Computed values

formula & space group & system & measured & method & remark & result \\
\hline
MgZnCl4 & - & sheet & - & GGA-PBE & - & valence band maximum below the vacuum level 7.95 eV \\
GaAlN2 & P3m1 & - & - & GGA-PBEsol & - & total (electronic + ionic) dielectric constant 9.4 \\
rhombohedral KNbO3 & R3m & - & - & DFT-LDA & - & elastic stiffness coefficient c$_{33}$ 278.0 GPa; elastic stiffness coefficient c$_{44}$ 47.74 GPa; VRH Poisson's ratio 0.340; longitudinal sound speed in the polycrystalline material 7.339 km/s; aggregate shear-wave velocity V$_S$ 3.617 km/s; Debye temperature from elastic wave velocities 517.4 K \\
Mo$_3$WS$_5$Se$_3$ & Pm, monoclinic & - & - & PBE+D3(BJ) & - & minimum first-shell distance around Mo 2.396 angstrom; largest Mo–ligand distance in the first coordination shell 2.531 angstrom \\
ReSTe & F-43m & - & volume = 21.11 Å³/atom (296 K, diffraction) & GGA-PBE & - & atomic volume 21.9 A^3/atom \\
WMoS$_4$ & - & free-standing 2D crystal, +3% uniaxial strain in its plane, at right angles to a shortest lattice vector & - & LAK & - & CBM depth below vacuum 4.39 eV \\
IrPdSi$_2$ & P2$_1$/m, monoclinic & - & - & MACE-MPA-0 (machine-learned potential) & - & ΔE$_f$ -0.65 eV per atom \\
MgCd5O6 & P3m1 & - & - & MACE-MPA-0 (machine-learned potential) & - & atomic volume 16.3 A^3/atom \\
In$_4$SbAs$_3$ & P$\bar{4}$3m, cubic & - & - & B3PW91 & - & theoretical energy gap 0.00 eV \\
GeSi$_4$ & R3m, rhombohedral & +1.5% uniaxial strain along [11-20] & - & GFN1-xTB (tight binding) & - & atomic volume 22.6 A^3/atom \\
Ga$_2$B$_3$N$_3$As$_2$ & Cm, monoclinic & at 6 GPa & - & GGA-PBEsol & - & atomic volume 10.7 A^3/atom \\
As & C2/m, monoclinic & - & As (R-3m): Young's modulus = 75.8 GPa & PBE+D3 & - & DOS within ~0.4 eV of E$_F$ 0.385 states/eV per atom; modulus of rigidity (Hill average) 40.29 GPa; Hill-averaged Young's modulus 103.7 GPa; VRH Poisson's ratio 0.287 \\
MnNi2Sb & P42/mmc & - & - & PBE+D2 & not the ground state & DOS within ~0.4 eV of E$_F$ 0.598 states/eV per atom; DOS spin polarization near E$_F$ -10.97 %; max. atomic spin moment m$_s$ 3.463 Bohr magnetons \\
Sn2N2S & P63/mmc & - & - & r²SCAN & doubtful: the cell is unstable against strain in DFT & elastic stiffness coefficient c$_{11}$ 151.8 GPa; elastic stiffness coefficient c$_{12}$ 191.7 GPa; elastic stiffness coefficient c$_{13}$ 94.70 GPa; elastic stiffness coefficient c$_{33}$ 212.6 GPa; elastic stiffness coefficient c$_{44}$ -41.66 GPa \\
Nb & - & -0.75% biaxial strain in the (001) plane & - & PET-OMAD-S (machine-learned potential) & - & E(ε) − E(0) 1.001 meV per atom; average in-plane stress (σ$_{xx}$ + σ$_{yy}$)/2 (tensile > 0) -1.245 GPa \\
InGa3S4 & P3m1 & - & - & SevenNet-l3i5+D3(BJ) (machine-learned potential) & without LO-TO splitting & top zone-centre optical mode 323 1/cm \\
Ge$_3$Si & Pmn2$_1$, orthorhombic & +1.5% uniaxial strain along [001] & - & DFT-LDA & - & E(ε) − E(0) 2.277 meV per atom; uniaxial stress σ (positive in tension) 2.241 GPa \\
AlRuBi$_2$O$_6$ & R$\bar{3}$, rhombohedral & - & - & SevenNet-l3i5 (machine-learned potential) & - & modulus of rigidity (Hill average) 50.73 GPa; Hill-averaged Young's modulus 133.0 GPa; VRH Poisson's ratio 0.311; longitudinal sound speed in the polycrystalline material 4.538 km/s; aggregate shear-wave velocity V$_S$ 2.378 km/s; Debye temperature from elastic wave velocities 347.0 K \\
PtVTe$_4$ & P$\bar{3}$m1, trigonal & - & - & PET-OMat-S (machine-learned potential) & - & elastic stiffness coefficient c$_{44}$ 15.92 GPa \\
V$_3$TaSi$_3$Ge & Pmm2, orthorhombic & on the lattice of TaTi3Si3Ge & - & GGA-PBE & - & DOS within ~0.2 eV of E$_F$ 0.797 states/eV per atom \\
NbHfCN & R3m, rhombohedral & - & - & GGA-PBE & - & ρ 10.68 g/cm^3; average distance from each atom to its closest neighbor 2.246 angstrom; lattice parameter a 3.191 angstrom; c-axis length 15.73 angstrom; average distance from the Hf site to its 6 nearest neighbors 2.267 angstrom \\
Ni$_{15}$Mo$_2$Eu$_2$ & R$\bar{3}$m, rhombohedral & - & - & PBE+U & - & ΔE$_f$ -0.06 eV per atom \\
RhFe$_3$N & Pm$\bar{3}$m, cubic & - & net moment = 1.66 μB/atom (from the saturation magnetisation) & GGA-PBEsol & - & magnetic moment 1.63 μB per atom \\
Ir$_3$WO$_8$ & P2/m, monoclinic & - & - & PET-OMat-S (machine-learned potential) & - & atomic volume 11.3 A^3/atom \\